DFT results

| compound | space group | system | theory | remark | result | measured |
|---|---|---|---|---|---|---|
| LaZrN₂ | #166 | - | DFT-r2SCAN | - | calculated density 7.33 g/cc; cohesive energy of the solid 6.56 eV per atom; density of states at the Fermi level 0.275 per eV per atom | - |
| Hf₂RuTe₂ | #139 | - | r²SCAN+rVV10 | - | enthalpy of formation -0.61 eV per atom | - |
| Ni₇Pd₃Au₂ | #2 | - | DFT-r2SCAN | the magnetic order is undecided | maximum local moment m_max 0.94 μ_B; saturation magnetic polarisation Js 0.43 T; absolute spin polarisation at the Fermi level 63 %; energy advantage of parallel spin alignment over the best alternative arrangement 2 meV per magnetic atom | - |
| pseudowollastonite-type SrGeO3 | C2/c | - | G0W0 with spin-orbit coupling | - | calculated bandgap 6.43 eV | band gap = 5.2 eV (optical transmission) |
| Au₅Al₆O₁₂(13-1) surface | #10 | - | DFT-r2SCAN | - | electron work function 5.56 eV | - |
| CsNdMgTe3 | Cmcm | - | G0W0 from r²SCAN | 4f levels left out | calculated G₀W₀ gap 2.98 eV | - |
| K2Nb6P3S6 | Pmc21 | - | DFT-r2SCAN | - | net spin moment 0.00 Bohr magnetons per atom | - |
| La3SnC | Pm-3m | (310) surface | DFT-r2SCAN | perhaps lowered by a distortion | surface energy γ 0.91 J/m2 | - |